At the r²SCAN level, A15 Zr3Au (Pm-3n) shows a V/N of 20.9 Å^3/atom. In experiments on it, the volume is 20.64 Å³/atom (diffraction).

According to WC, ilmenite-type zinc metatitanate (R-3, #148) has a V/N of 10.3 Å^3/atom.

According to PBEsol, CsMg2Hg2As3 (Pmmm, #47) has a V/N of 26.5 Å^3/atom.

At the r²SCAN level, Mn3CP (Cmcm, #63) shows a V/N of 10.8 Å^3/atom.

According to MACE-MPA-0 (machine-learned potential), beta-HgS (F-43m) has a V/N of 27.1 Å^3/atom. Measurements on HgS (F-43m) find a volume of 25.05 Å³/atom (diffraction).

According to rev-vdW-DF2, BiAsOS2 (P4/nmm, #129) has a V/N of 19.1 Å^3/atom.

At the PET-OMat-S (machine-learned potential) level, Mn2Rh3Sb (P-3m1) (+1.5% biaxial strain in the (0001) plane) shows a V/N of 15.5 Å^3/atom.

At the PBEsol level, PuGa (Cmmm, #65) shows a V/N of 19.9 Å^3/atom.

At the revTPSS level, Mn3Ga (Pm-3m, #221) shows a V/N of 11.7 Å^3/atom.

At the PET-MAD-S 1.6 (machine-learned potential) level, Ca2CdAuZn4 (Pm, #6) shows a V/N of 20.0 Å^3/atom.

At the r²SCAN level, Pd4AuCuSn2 (Pmmm, #47) (-3% biaxial strain in the (001) plane) shows a V/N of 15.9 Å^3/atom.

According to HSE06+D3, GaSH (Amm2, #38) has a V/N of 20.0 Å^3/atom.

According to SevenNet-l3i5+D3(BJ) (machine-learned potential), HgBr2 (mercuric bromide) (Cmc21, #36) (at 4.5 GPa) has a V/N of 26.0 Å^3/atom. When HgBr2 (Cmc21) at ambient pressure is measured, the volume is 32.73 Å³/atom (diffraction).

At the PET-OMAD-S+D3(BJ) (machine-learned potential) level, VNbO5 (P4/nmm, #129) shows a V/N of 12.9 Å^3/atom.

According to PBEsol, cubic antiperovskite Ca3GeO (Pm-3m) has a V/N of 20.4 Å^3/atom. Experimentally, Ca3GeO (Pm-3m) has a volume of 21.14 Å³/atom (diffraction).

At the HSE06 level, PbZnTe2 (I-42d, #122) shows a V/N of 37.2 Å^3/atom.

According to PBEsol, CeZnPb (P63/mmc) has a V/N of 23.9 Å^3/atom.

At the r2SCAN+D3(BJ) level, C22Cl14 (C2/m, #12) shows a V/N of 17.8 Å^3/atom.

At the OFR2 level, Ni2AgSn2 (P3m1, #156) shows a V/N of 16.7 Å^3/atom.

According to PBEsol, Ba2Mn3Sb2O2 (I4/mmm, #139) has a V/N of 19.4 Å^3/atom.

According to MACE-MPA-0+D3(BJ) (machine-learned potential), MgHgBe2Te4 (R3m, #160) has a V/N of 27.6 Å^3/atom.

At the PBEsol level, Pt10CoNi (P2/m, #10) (remark: not the ground state) shows a V/N of 14.6 Å^3/atom.

At the BEEF-vdW level, Y4AuZn (P4/mmm, #123) (+1.2% biaxial strain in the (001) plane) shows a V/N of 27.0 Å^3/atom.

At the r²SCAN level, Sr3SiO (Pnma) (+1.2% biaxial strain in the (001) plane) shows a V/N of 26.2 Å^3/atom. Measurements on unstrained Sr3SiO (Pnma) find a volume of 25.54 Å³/atom (diffraction).